Computed values

Calculations on ordered AlP0.5Sb0.5 [I-42d] (under uniaxial strain of -1.6% in the [100] direction) with DFT-PBEsol yield a computed band-gap energy of 1.09 eV. With DFT-PBEsol, we obtain for MgTi2TaO6 [R3] ((0001) plane strained biaxially by -1.6%) a volume per atom of 10.4 Å³/atom. Calculations on CdAt2 [I-42d] with hybrid DFT (HSE06) yield a volume per atom of 48.9 Å³/atom. Calculations on ordered AgAl0.5In0.5STe [C2] with evGW@r2SCAN yield a computed min. direct gap of 1.810 eV. With PET-OMAD-S (machine-learned potential), we obtain for CuAgGa2Se4 [Aem2] a volume per atom of 23.0 Å³/atom. Calculations on ScMnGe [I4/mmm] with optPBE-vdW yield an electronic density of states near the Fermi level (within about 0.2 eV) of 0.960 states/eV per atom, a spin polarization near EF of -32.20 %, a maximum local spin moment of 1.956 Bohr magnetons and an energy relative to the P-62m phase of 35.71 meV per atom. Calculations on C6H12N2O4 [P-1] with HSE06+D3 yield a computed band-gap energy of 4.79 eV. With SevenNet-l3i5 (machine-learned potential), we obtain for Ca2Ni3Ga [R-3m] a G_Hill of 37.36 GPa, a VRH Young's modulus of 98.03 GPa, a C11 of 139.1 GPa, a C12 of 56.83 GPa, a C13 of 60.25 GPa and a C33 of 149.3 GPa. With rev-vdW-DF2, we obtain for As4Te3S3 [Cm] (+2.4% biaxial strain in the (001) plane) an orientationally averaged effective hole mass (harmonic average) of 0.834 m_e, an elastic strain energy of 5.578 meV per atom and a mean in-plane stress σ∥ (positive = tensile) of 1.442 GPa. With PET-OMat-S (machine-learned potential), we obtain for Zr2TiHfS8 [P-3m1] (remark: doubtful: it includes the strain energy of another functional's geometry) an E_form of -1.47 eV atom⁻¹. With N12, we obtain for MoPO5 [C2/c] (at p = 4 GPa) a volume per atom of 11.6 Å³/atom. Measurements on MoPO5 (Cc) at ambient pressure find a volume of 12.23 Å³/atom (300 K, diffraction). Calculations on Sr4PdAg3 [R-3m] with r2SCAN+rVV10 yield an E_form of -0.29 eV atom⁻¹. With DFT (LDA), we obtain for C4H8N2O2Se [P-1] (at p = 1.5 GPa) (remark: doubtful) an electron effective mass of 3.06 m_e. With rVV10, we obtain for skippenite (Bi2Se2Te) (under uniaxial strain of +1.2% in the [0001] direction) a computed band-gap energy of 0.48 eV. In experiments on unstrained Bi2Se2Te (alloy, R-3m), the band gap is 0.25 eV (ARPES at 10-80 K). Calculations on Na3CaYS4 [P-43m] (on the lattice of Na3CaYSe4) with DFT-PBEsol yield a static dielectric constant ε0 of 10.2. Calculations on Mn2Au4Ag3 [C2/m] with PBEsol+DMFT yield a largest persistent d-electron local moment in the paramagnet of 3.925 Bohr magnetons and a largest instantaneous d-shell magnetic moment of 3.998 Bohr magnetons.